DFT results

## Ti2LaNaO6 (No. 123)
r²SCAN results
lattice constant a: 3.866 Å
lattice constant c: 7.826 Å
density: 5.019 g/cm³
mean distance to the nearest neighbour: 2.084 Å

## SrHg (Pm-3m)
r²SCAN results
lattice constant a: 3.975 Å
density: 7.622 g/cm³
mean distance to the nearest neighbour: 3.442 Å
observed: a = 3.93 Å (CsCl type)

## GaAlAs2 (P3m1), -0.8% biaxial strain in the (0001) plane
GGA-PBEsol results
lattice constant a: 3.979 Å
lattice constant c: 6.626 Å
density: 4.507 g/cm³
mean distance to the nearest neighbour: 2.447 Å
shortest distance from Ga to its first shell of neighbours: 2.452 Å
longest distance from Ga to its first shell of neighbours: 2.468 Å

## calcite (CaCO3)
r²SCAN results
lattice constant a: 5.021 Å
lattice constant c: 16.96 Å
density: 2.693 g/cm³
mean distance to the nearest neighbour: 1.506 Å
shortest distance from O to its first shell of neighbours: 1.291 Å
longest distance from O to its first shell of neighbours: 1.291 Å
observed: a = 4.99, c = 17.062 Å (calcite, powder, precipitated at 80 C, no additive, XRD), density = 2.7102 g/cm³ (293 K)

## VNbO5 (No. 8), -0.8% equibiaxial strain in (001)
GGA-PBEsol results
lattice constant a: 12.20 Å
lattice constant b: 3.671 Å
lattice constant c: 4.012 Å
density: 4.137 g/cm³
mean distance to the nearest neighbour: 1.763 Å
shortest distance from Nb to its first shell of neighbours: 1.777 Å

## ordered RuGe0.5Si0.5 (No. 4)
GGA-PBEsol results
lattice constant a: 4.755 Å
lattice constant b: 4.763 Å
lattice constant c: 4.771 Å
density: 9.311 g/cm³
mean distance to the nearest neighbour: 2.412 Å
β of the conventional cell: 90.95 °

## MnS (No. 166)
GGA-PBEsol results
lattice constant a: 3.574 Å
lattice constant c: 8.654 Å
density: 4.528 g/cm³
mean distance to the nearest neighbour: 2.517 Å
shortest distance from Mn to its first shell of neighbours: 2.517 Å
longest distance from Mn to its first shell of neighbours: 2.517 Å
observed: MnS (Fm-3m): density = 4.05 g/cm³ (298 K)

## Ge2BiSb3Te8 (R3m), +1.5% biaxial strain in the (0001) plane
rev-vdW-DF2 results
lattice constant a: 4.365 Å
lattice constant c: 81.32 Å
density: 6.461 g/cm³
mean distance to the nearest neighbour: 3.023 Å
shortest distance from Te to its first shell of neighbours: 2.878 Å
longest distance from Te to its first shell of neighbours: 3.281 Å

## WTiO4 (Pmn21), -2% biaxial strain in the (001) plane
r²SCAN results
lattice constant a: 2.798 Å
lattice constant b: 9.359 Å
lattice constant c: 4.892 Å
density: 7.666 g/cm³
mean distance to the nearest neighbour: 1.934 Å
shortest distance from Ti to its first shell of neighbours: 1.885 Å

## Ti2MnO5 (No. 63)
PBE+U results
lattice constant a: 3.749 Å
lattice constant b: 10.01 Å
lattice constant c: 10.38 Å

## Al2GaAsSb2 (No. 6)
GGA-PBE results
lattice constant a: 6.033 Å
lattice constant b: 4.296 Å
lattice constant c: 12.91 Å
density: 4.389 g/cm³
mean distance to the nearest neighbour: 2.581 Å
β of the conventional cell: 90.05 °

## Ba2ZrSnO6 (P4/mmm), at 5 GPa
GGA-PBEsol results
lattice constant a: 4.126 Å
lattice constant c: 8.188 Å
density: 6.916 g/cm³
mean distance to the nearest neighbour: 2.219 Å
mean distance from the Zr site to its 6 nearest neighbours: 2.063 Å

## ordered CoP0.5As0.5 (No. 26), -3.6% equibiaxial strain in (001)
GGA-PBEsol results
lattice constant a: 3.215 Å
lattice constant b: 5.442 Å
lattice constant c: 5.313 Å
density: 7.993 g/cm³
mean distance to the nearest neighbour: 2.224 Å
shortest distance from As to its first shell of neighbours: 2.272 Å

## ZrTaSiGe (Pmm2), +0.5% biaxial strain in the (010) plane
GGA-PBEsol results
lattice constant a: 3.743 Å
lattice constant b: 7.604 Å
lattice constant c: 4.797 Å
density: 9.070 g/cm³
mean distance to the nearest neighbour: 2.652 Å
shortest distance from Zr to its first shell of neighbours: 2.708 Å

## HfGeSi2O8 (No. 6), +3% equibiaxial strain in (010)
GGA-PBEsol results
lattice constant a: 4.517 Å
lattice constant b: 2.822 Å
lattice constant c: 9.193 Å
density: 6.170 g/cm³
mean distance to the nearest neighbour: 1.868 Å
shortest distance from Hf to its first shell of neighbours: 2.004 Å

## Sn4Ni3 (No. 12)
GGA-PBE results
lattice constant a: 12.31 Å
lattice constant b: 4.101 Å
lattice constant c: 5.271 Å
density: 8.415 g/cm³
mean distance to the nearest neighbour: 2.612 Å
β of the conventional cell: 105.1 °
observed: a = 12.214, b = 4.06, c = 5.219 Å (diffraction, on the paper's own axes), density = 8.64 g/cm³

## GeSi8C3 (No. 8), -1% [001] uniaxial strain
GGA-PBE results
lattice constant a: 9.725 Å
lattice constant b: 3.417 Å
lattice constant c: 11.88 Å
density: 2.840 g/cm³
mean distance to the nearest neighbour: 1.958 Å
shortest distance from C to its first shell of neighbours: 1.604 Å

## Mo3Ti (No. 166)
GGA-PBEsol results
lattice constant a: 8.763 Å
lattice constant c: 2.757 Å
density: 9.123 g/cm³
mean distance to the nearest neighbour: 2.691 Å

## L12 InPt3 (No. 221), +1.6% equibiaxial strain in (111)
GGA-PBEsol results
lattice constant a: 4.016 Å
density: 17.96 g/cm³
mean distance to the nearest neighbour: 2.811 Å
shortest distance from In to its first shell of neighbours: 2.811 Å
longest distance from In to its first shell of neighbours: 2.868 Å
strain normal to the (111) plane: -1.477 %
observed: unstrained InPt3 (Cu3Au type, Pm-3m): a = 3.99 Å; unstrained InPt3 (yixunite, Pm-3m): density = 18.33 g/cm³

## CdI2-type SnSe2, -1.5% [1-100] uniaxial strain
PBE+D3(BJ) results
lattice constant a: 3.801 Å
lattice constant c: 6.045 Å
density: 6.017 g/cm³
mean distance to the nearest neighbour: 2.714 Å
shortest distance from Se to its first shell of neighbours: 2.714 Å
longest distance from Se to its first shell of neighbours: 2.731 Å
observed: unstrained SnSe2 (P-3m1): a = 3.81, c = 6.14 Å (single crystal); unstrained SnSe2 (trigonal, P-3m1): density = 6.01 g/cm³

## ZnNi2La (No. 194)
GGA-PBEsol results
lattice constant a: 5.194 Å
lattice constant c: 16.16 Å
density: 8.487 g/cm³
mean distance to the nearest neighbour: 2.602 Å

## Ga3InSe2S2 (No. 156), +2.4% equibiaxial strain in (0001)
PBE+D3(BJ) results
lattice constant a: 3.844 Å
lattice constant c: 15.67 Å
density: 4.520 g/cm³
mean distance to the nearest neighbour: 2.482 Å
shortest distance from Se to its first shell of neighbours: 2.502 Å
longest distance from Se to its first shell of neighbours: 2.504 Å

## ordered W0.5Mo0.5O3 (No. 4), +3% [100] uniaxial strain
GGA-PBEsol results
lattice constant a: 4.017 Å
lattice constant b: 7.515 Å
lattice constant c: 7.364 Å
density: 5.614 g/cm³
mean distance to the nearest neighbour: 1.789 Å
shortest distance from O to its first shell of neighbours: 1.723 Å

## InSc2YN4 (No. 119)
GGA-PBEsol results
lattice constant a: 4.628 Å
lattice constant c: 9.241 Å
density: 5.867 g/cm³
mean distance to the nearest neighbour: 2.241 Å
shortest distance from In to its first shell of neighbours: 2.315 Å
longest distance from In to its first shell of neighbours: 2.421 Å

## SnZnTi2 (No. 47), external pressure of 6 GPa
GGA-PBEsol results
lattice constant a: 2.882 Å
lattice constant b: 3.953 Å
lattice constant c: 5.601 Å
density: 7.282 g/cm³
mean distance to the nearest neighbour: 2.714 Å
shortest distance from Ti to its first shell of neighbours: 2.639 Å

## Sr2ZrRuO6 (I4/m), +3% biaxial strain in the (001) plane
r²SCAN results
lattice constant a: 5.837 Å
lattice constant c: 7.977 Å
density: 5.664 g/cm³
mean distance to the nearest neighbour: 2.145 Å
shortest distance from Ru to its first shell of neighbours: 1.943 Å
longest distance from Ru to its first shell of neighbours: 2.037 Å

## TlCuSe2 (No. 122), -1.5% equibiaxial strain in (110)
GGA-PBEsol results
lattice constant a: 5.845 Å
lattice constant c: 11.61 Å
density: 7.137 g/cm³
mean distance to the nearest neighbour: 2.453 Å
shortest distance from Tl to its first shell of neighbours: 2.693 Å
longest distance from Tl to its first shell of neighbours: 2.703 Å
observed: unstrained TlCuSe2 (chalcopyrite, I-42d): a = 5.844, c = 11.65 Å (298 K, low-temperature form); unstrained TlCuSe2 (chalcopyrite, L.T., I-42d): density = 7.11 g/cm³

## zinc-blende TaC
LDA results
lattice constant a: 4.772 Å
density: 11.79 g/cm³
mean distance to the nearest neighbour: 2.066 Å
observed: TaC (Fm-3m): density = 14.48 g/cm³ (theoretical density)

## Li2TaNbO6 (R-3), at 8 GPa
GGA-PBE results
lattice constant a: 5.111 Å
lattice constant c: 13.68 Å
density: 6.179 g/cm³
mean distance to the nearest neighbour: 1.942 Å
shortest distance from O to its first shell of neighbours: 1.932 Å
longest distance from O to its first shell of neighbours: 1.981 Å

## NiCo6Sm2Si4 (No. 166)
GGA-PBE results
lattice constant a: 3.834 Å
lattice constant c: 49.44 Å

## InCu4FeLa (No. 166)
GGA-PBE results
lattice constant a: 5.080 Å
lattice constant c: 31.16 Å

## V2Pb2O7 (No. 74)
PBE+U results
lattice constant a: 7.239 Å
lattice constant b: 10.24 Å
lattice constant c: 7.642 Å